Calculated properties

Crystal & Symmetry & System & Theory & Remark & Result & measured \\
\hline
GeTa2Se4 & C2/m, no. 12 & - & GGA-PBEsol & - & energy of formation -0.61 eV per atom & - \\
La2NiAl4Ge2 & I4/mmm, no. 139 & biaxially strained by -1.2% in the (100) plane & PET-OMat-S (machine-learned potential) & - & volume 20.1 Å³ per atom & - \\
MgZnSSe & Pm, no. 6 & (001) in-plane biaxial strain of +1.6%, no out-of-plane cell relaxation & GGA-PBEsol & - & energy relative to the unstrained cell 4.649 meV/atom; mean in-plane stress, positive in tension 2.132 GPa & - \\
LiMgAsO4 & I-4 & - & SevenNet-0 (machine-learned potential) & - & lowest optical phonon at the zone centre (negative if imaginary) 184.8 cm⁻¹ & - \\
Fr4AgBr3 & Cmmm, no. 65 & - & GGA-PBEsol & - & longitudinal speed of sound in a polycrystal 1.819 km/s; transverse speed of sound in a polycrystal 0.962 km/s; elastic Debye temperature 86.87 K & - \\
In3GaNSb3 & Pm, no. 6 & - & optB88-vdW & - & density of states within about 0.2 eV of the Fermi level 0.140 states/eV per atom & - \\
La5AgS8 & I-4, no. 82 & biaxially strained by -0.8% in the (100) plane & HSE & - & computed smallest direct gap 2.795 eV; energy relative to the unstrained cell 1.092 meV/atom; mean in-plane stress, positive in tension -1.162 GPa & - \\
NiAs-type BaO & P63/mmc, no. 194 & biaxially strained by -3% in the (10-10) plane & GGA-PBEsol & - & volume 19.6 Å³ per atom & - \\
LaY2O4 & Cmcm, no. 63 & - & r2SCAN+SOC & doubtful: the average over energy may be far from the value at the Fermi level itself, and can even change the other way & density of states within about 0.4 eV of the Fermi level 0.217 states/eV per atom & - \\
AuLi2 & I41/amd, no. 141 & - & LDA & - & density of states within about 0.4 eV of the Fermi level 0.328 states/eV per atom & - \\
InHCl2 & P21/m, no. 11 & - & rev-vdW-DF2 & - & density 2.954 g/cm³; mean distance to the nearest neighbour 1.947 Å; lattice constant b 4.607 Å; lattice constant c 10.68 Å; β of the conventional cell 99.96 °; mean distance from the In site to its 9 nearest neighbours 3.272 Å & - \\
FeCu12In3 & P4/mmm & +3% uniaxial strain along [100] & HSE12s & - & computed band gap 0.00 eV & - \\
Br & Cmce, no. 64 & - & r2SCAN+D3(BJ) & - & volume 31.2 Å³ per atom & volume 31.89 Å³/atom (5 K, diffraction) \\
Cu4MnTe4 & I-42m & - & HSE & - & net moment 0.41 μB per atom & - \\
Co2Cu4AgNi & Pmm2, no. 25 & - & GGA-PBEsol & - & volume 11.7 Å³ per atom & - \\
ZrRuSi & Pnma, no. 62 & ε_[001] = -2.4%, uniaxial & r2SCAN+SOC & - & density of states within about 0.4 eV of the Fermi level 0.419 states/eV per atom & - \\
Ta2Fe3Co & R-3m & spins parallel & GGA-PBEsol & - & volume 12.4 Å³ per atom & - \\
AgBC4N4 & P-43m, no. 215 & - & BLYP & - & volume 20.1 Å³ per atom & - \\
AsS2 & C2/m, no. 12 & [010] axis strained by +2%, remaining dimensions unchanged & vdW-DF-C09 & - & hole mass (harmonic mean over directions) 0.377 m_e & - \\
Cd2Mg4S3Se3 & P3m1, no. 156 & - & r²SCAN & without LO-TO splitting & top optical phonon 382 cm⁻¹ & - \\
AsSe & P21/c, no. 14 & at 6 GPa & r2SCAN+D3(BJ) & - & lattice constant a 6.322 Å; lattice constant b 12.96 Å; lattice constant c 9.298 Å; density 5.852 g/cm³; mean distance to the nearest neighbour 2.379 Å; shortest distance from Se to its first shell of neighbours 2.372 Å & AsSe (monoclinic, P21/c) at ambient pressure: density 4.811 g/cm³; AsSe (P21/c): a = 6.73 Å (single crystal, single-crystal X-ray diffraction, on the paper's own axes) \\
Na2ZnSiTe4 & I-4, no. 82 & - & vdW-DF-C09 & doubtful: it relaxed to a cell whose proportions differ from the given one's by over 8% & volume 30.7 Å³ per atom & - \\
CsTlSe & P4/nmm, no. 129 & - & r²SCAN & - & volume 39.0 Å³ per atom & - \\
Hf4Zn2Cd5 & P2/m, no. 10 & - & SevenNet-l3i5 (machine-learned potential) & - & bulk modulus 86 GPa & - \\
PdAuSb2 & P-3m1, no. 164 & at 4 GPa & GGA-PBEsol & - & density of states within about 0.2 eV of the Fermi level 0.406 states/eV per atom; mean Fermi velocity 7.741 10⁵ m/s & - \\
HfMn2Ni9 & P4/mmm, no. 123 & - & r²SCAN & - & lattice constant a 3.611 Å; lattice constant c 10.76 Å; density 9.665 g/cm³; mean distance to the nearest neighbour 2.507 Å; shortest distance from Hf to its first shell of neighbours 2.554 Å; longest distance from Hf to its first shell of neighbours 2.618 Å & - \\
D022 Mn3Ga & I4/mmm, no. 139 & at 4 GPa & r²SCAN & - & density 7.816 g/cm³; mean distance to the nearest neighbour 2.564 Å; shortest distance from Ga to another atom 2.564 Å & Mn3Ga (tetragonal, I4/mmm) at ambient pressure: density 7184 kg/m³ (300 K, from X-ray cell) \\
hexagonal FeGe & P6/mmm, no. 191 & - & PET-OMat-S (machine-learned potential) & - & bulk modulus 137 GPa & bulk modulus 135 GPa (hexagonal kagome parent cell, single crystal, high-pressure single-crystal XRD) \\
Sr2WAgO6 & C2/m, no. 12 & ε_[001] = +1.2%, uniaxial & r²SCAN & - & lattice constant a 10.27 Å; lattice constant b 5.556 Å; lattice constant c 5.716 Å; density 6.744 g/cm³; mean distance to the nearest neighbour 2.055 Å; shortest distance from Sr to its first shell of neighbours 2.461 Å & - \\
Co2Ni2Cu3 & Imm2, no. 44 & at 4 GPa & GGA-PBEsol & - & net moment 0.59 μB per atom & - \\
Rb2Ag2SnSe4 & C222, no. 21 & - & GGA-PBEsol & - & volume 29.9 Å³ per atom & - \\
BaVCl6 & R-3, no. 148 & 120° magnetic spiral & BLYP & - & largest spin moment on one atom 0.888 μB; energy relative to the parallel start 6.083 meV per V atom & - \\